Computed values

With RPBE, we obtain for NaSi3BO8 in P-1 a unit-cell parameter a of 6.950 Å, a cell parameter along the b axis of 7.392 Å, a length of lattice vector c of 7.620 Å, a unit-cell parameter α of 114.46 deg, a lattice angle β of 101.19 deg and a γ of 106.46 deg. As measured, NaSi3BO8 (P-1) has a = 7.839, b = 12.373, c = 6.807 Å (triclinic feldspar, B ordered in T1o, single crystal, 300 K, C-1 setting, single-crystal X-ray diffraction, on the paper's own axes).
With r2SCAN+D3, we obtain for TeZn a single-crystal elastic constant C33 of 73.9 GPa, a single-crystal elastic constant C44 of 34.4 GPa and a single-crystal elastic constant C66 of 34.4 GPa. Experimentally, it has a C44 of 31.2 GPa (300 K).
Calculations on CsLaO12P4 in P21, #4 with vdW-DF-cx yield a computed energy band gap of 5.34 eV.
With SCAN, we obtain for C in Fd-3m, #227 a unit-cell parameter a of 3.552 Å. As measured, C (Fd-3m) has a = 3.566 Å (diamond).
Calculations on MnP-type PtGe in Pnma with PBEsol yield an atomic volume of 16.2 A^3/atom. In the lab, it shows a volume of 16.08 Å³/atom (diffraction).
With vdW-DF3-opt2, we obtain for Y2C electride in R-3m a computed energy band gap of 0.00 eV. In the lab, it shows a band gap of 0 eV (metallic, no gap).
With r2SCAN+rVV10, we obtain for HfAu in P4/nmm a unit-cell parameter a of 3.475 Å and a length of lattice vector c of 6.303 Å. When it is measured, a = 3.46 Å (TiCu type (B11)).
Calculations on Cu12Sb4S13 in I-43m with rev-vdW-DF2 yield an atomic volume of 19.0 A^3/atom. As measured, Cu12Sb4S13 (I-43m) has a volume of 19.00 Å³/atom (295 K, diffraction).
Calculations on hashemite (BaCrO4) with vdW-DF2 yield a formation energy from the elements of -2.78 eV atom⁻¹. Experimentally, BaCrO4 (Pnma) has a formation enthalpy of -1446 kJ/mol, or -2.4978 eV/atom (298 K).
With revPBE, we obtain for IrSnZr in P-62c, #190 a unit-cell parameter a of 7.421 Å and a length of lattice vector c of 7.440 Å. Experiment gives it a = 7.321, c = 7.322 Å (single crystal, single-crystal X-ray diffraction).
With optB86b-vdW, we obtain for AlCaN3Si in Cc, #9 a formation energy from the elements of -1.48 eV atom⁻¹.
With optB88-vdW, we obtain for half-Heusler HfNiSn in F-43m a unit-cell parameter a of 6.102 Å. Experimentally, it has a = 6.08 Å (half-Heusler, synchrotron powder XRD).
Calculations on cubic Laves phase Al2Sc with r2SCAN yield an atomic volume of 18.0 A^3/atom.
Calculations on double perovskite Cl6Cs2FeNa in Fm-3m, #225 with PBE yield a formation energy from the elements of -1.53 eV atom⁻¹.
Calculations on RuIn3 in P42/mnm with revTPSS yield a unit-cell parameter a of 6.984 Å and a length of lattice vector c of 7.193 Å. Measurements on it find a = 6.995, c = 7.236 Å (powder X-ray diffraction).
Calculations on orthorhombic B2Os in Pmmn, #59 with LAK yield a unit-cell parameter a of 2.888 Å, a cell parameter along the b axis of 4.694 Å and a length of lattice vector c of 4.098 Å. When B2Os (Pmmn) is measured, a = 4.684, b = 2.871, c = 4.075 Å (on the paper's own axes).
Calculations on Ba6Al4(B6O13)(B6O14)(BO3)2 in P-1 with RPBE yield an atomic volume of 13.5 A^3/atom. Experiment gives it a volume of 12.44 Å³/atom (290 K, diffraction).
With r2SCANh, we obtain for CuLaOS in P4/nmm, #129 (geometry optimized with r2SCAN) a computed energy band gap of 2.70 eV. As measured, it has a band gap of 3.14 eV (tetragonal layered CuLaOS-type, powder, optical absorption edge).
Calculations on YCu2 in Imma with HSE06+D3 yield a single-crystal elastic constant C33 of 139 GPa, a single-crystal elastic constant C44 of 19.5 GPa and a single-crystal elastic constant C66 of 6.0 GPa.
Calculations on chalcopyrite As2CdSn with r2SCAN+D3 yield a single-crystal elastic constant C33 of 77.4 GPa, a single-crystal elastic constant C44 of 35.7 GPa and a single-crystal elastic constant C66 of 34.5 GPa.
Calculations on InP with r2SCAN+rVV10 (remark: of the electrons alone, at long wavelengths) yield a RI of 3.10 and an optical birefringence of 0.000. Experiment gives it a refractive index of 3.45 (zincblende, 298 K).
With PBE, we obtain for B6Y in Pm-3m, #221 a longitudinal sound speed of 8.64 km/s, a transverse acoustic velocity of 4.58 km/s and a Θ_D of 641 K. Experimentally, it has a Debye temperature of 706 K (CaB6-type cubic, single crystal, calorimetric, low-temperature specific heat).
With r2SCANh, we obtain for B3KO5 in P21/c, #14 a unit-cell parameter a of 9.291 Å, a cell parameter along the b axis of 6.637 Å, a length of lattice vector c of 21.081 Å and a lattice angle β of 94.39 deg.
With r2SCAN+D3, we obtain for MnIrSn in F-43m a unit-cell parameter a of 6.111 Å. Experiment gives it a = 6.182 Å (diffraction).